{"compound": "Mo3P (trimolybdenum phosphide)", "space_group": "I-42m, no. 121", "system": "uniaxial strain ε = -2.25% along [001]", "method": "r2SCAN+D3(BJ)-ATM", "remark": "doubtful: it includes the strain energy of another functional's geometry", "energy relative to the unstrained cell [meV/atom]": 8.849}
{"compound": "RbSnBr3 (rubidium tin tribromide)", "space_group": "Pm-3m, no. 221", "system": "(111) biaxial strain, ε∥ = +1%, ε⊥ = 0", "method": "PBE0", "calculated smallest direct gap [eV]": 2.203}
{"compound": "cubic strontium titanium trioxide", "space_group": "Pm-3m, no. 221", "system": "+2% axial strain along [110] at fixed cross-section", "method": "GW (G0W0 from PBE)", "calculated smallest direct gap [eV]": 3.558, "observed": "unstrained SrTiO3 (cubic perovskite, Pm-3m): smallest direct gap 3.77 eV (single crystal, 300 K, spectroscopic ellipsometry)"}
{"compound": "Al2In2P3Sb", "space_group": "Amm2, no. 38", "system": "Ima2 site ordering", "method": "HSE06@PBE", "calculated band gap [eV]": 1.24}
{"compound": "PbTi2Sr3O9", "space_group": "P4/mmm, no. 123", "method": "MACE-MPA-0 (machine-learned potential)", "formation energy [eV/atom]": -2.75}
{"compound": "Li2AuAsS4", "space_group": "P-42m, no. 111", "method": "GGA-PBEsol", "volume [Å³/atom]": 20.4}
{"compound": "FeCsGe3O8", "space_group": "C2, no. 5", "method": "PBE+U", "formation energy [eV/atom]": -2.07}
{"compound": "Ti2NbHfO8", "space_group": "Pmmm, no. 47", "method": "GGA-PBE", "formation energy [eV/atom]": -2.98}
{"compound": "ordered Hg0.5Zn0.5S", "space_group": "Cm, no. 8", "system": "-0.8% (001) biaxial strain", "method": "GLLB-SC", "electron effective mass [m_e]": 0.12}
{"compound": "TiPbCSe", "space_group": "P3m1, no. 156", "method": "DFT-LDA", "formation energy [eV/atom]": 0.04}
{"compound": "Pt (platinum)", "space_group": "Fm-3m, no. 225", "method": "WC+SOC", "density of states within about 0.2 eV of the Fermi level [states/eV per atom]": 1.583, "mean Fermi velocity [10⁵ m/s]": 4.070}
{"compound": "MoHfS4", "system": "isolated sheet, isotropic in-plane strain of +1.5%", "method": "rev-vdW-DF2", "work function [eV]": 6.39}
{"compound": "SnRbCsI6", "space_group": "F-43m, no. 216", "method": "PET-OMAD-S+D3(BJ) (machine-learned potential)", "formation energy [eV/atom]": -1.26}
{"compound": "FeNi3", "space_group": "Pmmn, no. 59", "system": "+3% (001) biaxial strain", "method": "GGA-PBE", "longest distance from Ni to its first shell of neighbours [Å]": 2.610, "strain normal to the (001) plane [%]": -2.275}
{"compound": "InScYN3", "space_group": "Cm, no. 8", "method": "PET-OMat-S (machine-learned potential)", "bulk modulus [GPa]": 163}
{"compound": "Re2YSiC", "space_group": "Cmcm, no. 63", "system": "+2% (001) biaxial strain", "method": "GGA-PBE", "longest distance from Si to its first shell of neighbours [Å]": 2.508, "strain normal to the (001) plane [%]": -2.006}
{"compound": "CoTa2O6 (cobalt(II) tantalate)", "space_group": "P4_2/mnm, no. 136", "system": "+1.5% axial strain along [100] at fixed cross-section", "method": "GGA-PBEsol", "magnetic moment [μB/atom]": 0.33}
{"compound": "Al2B4N5Sb", "space_group": "Cm", "method": "rVV10", "volume [Å³/atom]": 14.5}
{"compound": "BiSbTe3", "space_group": "Pnma, no. 62", "method": "GGA-PBE", "calculated band gap [eV]": 0.30}
{"compound": "CrB-type CaSi", "space_group": "Cmcm", "method": "GGA-PBEsol", "volume [Å³/atom]": 23.1, "observed": "volume 24.22 Å³/atom (diffraction)"}
{"compound": "Al2NP", "space_group": "P3m1", "method": "HSE06 hybrid DFT", "calculated band gap [eV]": 0.35}
{"compound": "SnSi4C5", "space_group": "P3m1", "method": "GGA-PBE", "formation energy [eV/atom]": 0.05}
{"compound": "CaMgO2", "space_group": "R-3m, no. 166", "system": "-2% (11-20) biaxial strain", "method": "GGA-PBEsol", "calculated smallest direct gap [eV]": 4.492}
{"compound": "PdAuSi2", "space_group": "Cmcm, no. 63", "method": "optB88-vdW", "formation energy [eV/atom]": 0.04}